First-principles data

calcium tungsten fluoride CaWF6 (space group P312, No. 149), using the SrWF6 cell parameters by hybrid DFT (HSE06) => calculated bandgap energy 0.00 eV
Cd2AlPN4 (space group Pmn21, No. 31) by DFT (r2SCAN) => calculated bandgap energy 1.48 eV
La-Ga compound La3Ga2 (space group I4/mmm, No. 139) by hybrid DFT (HSE06) => calculated bandgap energy 0.00 eV
SrBiBS4 (space group C2/m, No. 12), biaxially strained by +1.2% in the (100) plane by DD-r2SCANH => calculated bandgap energy 3.01 eV
Ba2LaTaO6 (space group P21/c) by hybrid DFT (HSE06) => calculated bandgap energy 5.11 eV
tin tungsten molybdenum selenide SnWMoSe6 (space group Cm, No. 8) by HISS => calculated bandgap energy 0.65 eV
SnSi2Ge3 (space group I-4m2), +2% uniaxial strain along [001], other dimensions held by WC (remark: doubtful: the gap is so narrow that the bands may be crossed or inverted) => calculated bandgap energy 0.14 eV
Nb2CSi (space group Imm2, No. 44) by hybrid DFT (HSE06) => calculated bandgap energy 0.00 eV
B3AlP3As (space group Amm2, No. 38), external pressure of 1.5 GPa by DFT (r2SCAN) (remark: doubtful: the gap is so narrow that the bands may be crossed or inverted) => calculated bandgap energy 0.13 eV
Cd2Hg2SeS2Te (space group Pm, No. 6), -1% axial strain in the [010] direction by SCAN => calculated bandgap energy 0.00 eV
ordered Si2.5Ge1.5C (space group R3m, No. 160), external pressure of 6 GPa by HSE12s => calculated bandgap energy 0.00 eV
Nb2PdNiZn2In2 (space group P-4m2, No. 115) by DFT (PBEsol) => calculated bandgap energy 0.00 eV
MgLa2FeS6 (space group R-3) by DFT (PBEsol) => calculated bandgap energy 0.00 eV
Cs5K3S2Se2 (space group Cm, No. 8) by hybrid DFT (HSE06) => calculated bandgap energy 2.78 eV
Pd-In compound Pd2In3 (space group P-3m1, No. 164) by HISS => calculated bandgap energy 0.00 eV
VTeSe (space group P2/m) by HSEsol => calculated bandgap energy 0.00 eV
Sr-Al compound Sr5Al (space group R32, No. 155) by DFT (PBEsol) => calculated bandgap energy 0.00 eV
Cu2InBTe4 (space group I-4, No. 82) by hybrid DFT (HSE06) => calculated bandgap energy 1.66 eV
Pb2SnSSe2 (space group Fmm2, No. 42) by mBJ => calculated bandgap energy 0.40 eV
gallium niobium oxide GaNbO4 (space group C2/m, No. 12), biaxially strained by +1.5% in the (010) plane by DD-r2SCANH+SOC => calculated bandgap energy 6.21 eV
MgZnPbSnSe4 (space group P2/m, No. 10), using the MgZnPbSnS4 cell parameters by BEEF-vdW => calculated bandgap energy 0.00 eV
NbWTiO9 (space group P3m1) by optB86b-vdW => calculated bandgap energy 0.00 eV
SbNTe (space group P21/c, No. 14) by DFT-LDA => calculated bandgap energy 0.67 eV
TiWMo2Si8 (space group P4/mmm) by MS0 => calculated bandgap energy 0.00 eV
magnesium hafnium titanium oxide Mg2HfTiO6 (space group R3, No. 146), +1.5% axial strain in the [0001] direction by HISS => calculated bandgap energy 6.16 eV
rubidium silver fluoride Rb3AgF4 (space group Immm, No. 71) by LDA (VWN) => calculated bandgap energy 1.92 eV
indium oxide In2O3 (space group Pbcn, No. 60), +3% (010) biaxial strain, out-of-plane dimension fixed by hybrid DFT (HSE06) => calculated bandgap energy 2.08 eV; vs lab value: unstrained In2O3 (cubic bixbyite, Ia-3): band gap = 2.7 eV (single crystal, photoemission)
NiAlAs (space group F-43m) by hybrid DFT (HSE06) => calculated bandgap energy 0.00 eV
potassium barium molybdenum oxide K2BaMo2O8 (space group R-3m, No. 166), -1% axial strain in the [1-100] direction by r2SCAN0 => calculated bandgap energy 7.04 eV
K3Bi3Te2SSe3 (space group Cm) by HISS => calculated bandgap energy 1.90 eV
CdI2-type VI2 (space group P-3m1), -1.5% uniaxial strain along [1-100] by DD-RSH-CAM => calculated bandgap energy 4.83 eV
silver indium antimonide Ag6InSb (space group P-6m2, No. 187) by M06-SX => calculated bandgap energy 0.00 eV